| Formula | Symmetry | System | Method | Remark | Result | experimental value |
|---|---|---|---|---|---|---|
| Ta2Ir5Mn | Amm2, No. 38 | - | r²SCAN | - | a 4.461 Å; b lattice parameter 5.596 Å; cell length c 9.537 Å; density ρ 19.22 g/cc; average nearest-neighbor distance 2.708 Å | - |
| GdAgOSe | P4/nmm, No. 129 | - | TASK | - | theoretical bandgap 2.13 eV | - |
| Ca6MoWO12 | R-3 | - | PET-OMAD-S (machine-learned potential) | - | cell volume per atom 13.6 Å^3/atom | - |
| Sb8Se5STe6 | Cm, No. 8 | - | r2SCAN+D3(BJ) | - | cell volume per atom 29.5 Å^3/atom | - |
| Ti5V2 | R-3m, No. 166 | - | r²SCAN | - | D(E) averaged from about 0.2 eV below to about 0.2 eV above EF 1.234 states/eV per atom | - |
| Hf3ZrPd4Ge4 | Pm, No. 6 | - | r²SCAN | - | theoretical bandgap 0.00 eV | - |
| Mn2Fe5Pd | Imm2 | - | HSE | not the ground state; doubtful: the run may have ended in a false, metastable or unconverged electronic or spin state | magnetic moment per atom 1.89 μB per atom | - |
| Y4SeO2 | R-3m, No. 166 | -0.5% (11-20) biaxial strain | v2-sregTM | - | theoretical bandgap 0.00 eV | - |
| Nb4MoGe3 | I4/mcm, No. 140 | - | vdW-DF-cx | - | theoretical bandgap 0.00 eV | - |
| NiVO4 | Imma, No. 74 | +1.2% (001) biaxial strain | r²SCAN | - | maximum distance from Ni to its first-shell neighbors 2.074 Å; out-of-plane strain normal to (001) -0.595 % | - |
| CaTiPb2O6 | P4mm | - | LDA+U | - | cell volume per atom 13.4 Å^3/atom | - |
| LiLa2AuO2Te2 | P-4m2, No. 115 | - | evGW0@r2SCAN | - | theoretical minimum vertical band gap 2.939 eV | - |
| Co2Al3 | P-3m1, No. 164 | +2% (11-20) biaxial strain | HSE | - | theoretical bandgap 0.00 eV | - |
| Sc3SnP2 | P63/mmc, No. 194 | - | HISS | - | theoretical bandgap 0.00 eV | - |
| BaRuN3 | Pmc21, No. 26 | - | GGA-PBEsol | - | cell volume per atom 17.7 Å^3/atom | - |
| pyrite-type manganese ditelluride | - | - | SCAN+rVV10 | - | magnetic moment per atom 1.64 μB per atom | - |
| SrMnPb | P4/nmm, No. 129 | lattice fixed to that of SrMnGe | PBEsol+SOC | - | D(E) averaged from about 0.2 eV below to about 0.2 eV above EF 0.903 states/eV per atom; largest local magnetic moment (spin contribution) 2.742 Bohr magnetons; largest orbital moment magnitude on any atom 0.031 Bohr magnetons | - |
| scheelite calcium wolframate | - | - | GGA-PBEsol | - | theoretical minimum vertical band gap 3.995 eV | - |
| MnCu4Al5 | P4/mmm | - | rSCAN | doubtful | spin polarization near the Fermi level -13.35 % | - |
| Kr | Fm-3m | - | HSE06+D3 | - | cell volume per atom 55.6 Å^3/atom | - |
| scheelite-type zirconium orthogermanate | - | -1% (001) biaxial strain | PET-OMat-S (machine-learned potential) | - | cell volume per atom 10.6 Å^3/atom | unstrained ZrGeO4 (I41/a): volume = 10.41 Å³/atom (diffraction) |
| Cd2Mg2Se3Te | P3m1, No. 156 | - | LDA | doubtful: it includes the strain energy of another functional's geometry | ΔEf -0.80 eV per atom | - |
| La2NiCdO6 | R-3, No. 148 | ordered, space group R-3, 50% unlike pairs | GGA-PBEsol | - | cell volume per atom 12.6 Å^3/atom | - |
| Mg3Pt2In2 | R-3m, No. 166 | - | HSE | - | D(E) averaged from about 0.2 eV below to about 0.2 eV above EF 0.243 states/eV per atom; VRH shear modulus G 27.87 GPa; isotropic Young's modulus in the Voigt–Reuss–Hill (VRH) scheme 76.07 GPa; C11 161.5 GPa; C12 121.0 GPa; C13 38.37 GPa | - |
| B2 CoFe | Pm-3m, No. 221 | - | LDA | - | M_orb for the most magnetic atomic species 0.053 Bohr magnetons | - |
| NaTi2Cl6 | P-31m, No. 162 | - | PBEsol+SOC | - | magnetic moment per atom 0.33 μB per atom | - |
| Y3Co2In3 | P-62m, No. 189 | - | GGA-PBEsol | - | D(E) averaged from about 0.2 eV below to about 0.2 eV above EF 0.868 states/eV per atom | - |
| Fe2PtAl3 | P4/mmm, No. 123 | - | GGA-PBEsol | - | cell volume per atom 12.3 Å^3/atom | - |
| VHfS2Se2 | C2/m, No. 12 | - | rev-vdW-DF2 | - | magnetic moment per atom 0.17 μB per atom | - |
| Ti2W2Co2NiPt | Cmmm, No. 65 | -1% (001) biaxial strain | SevenNet-0 (machine-learned potential) | - | strain energy per atom 2.748 meV/atom; mean in-plane stress (negative in compression) -3.264 GPa | - |
| Nb2AuAl | I4/mmm, No. 139 | - | GGA-PBEsol | - | ΔEf -0.35 eV per atom | - |
| HfTaSeTe3 | Pm | -2% biaxial strain in the (001) plane | r2SCAN+rVV10 | - | maximum distance from Se to its first-shell neighbors 2.626 Å; out-of-plane strain normal to (001) 1.170 % | - |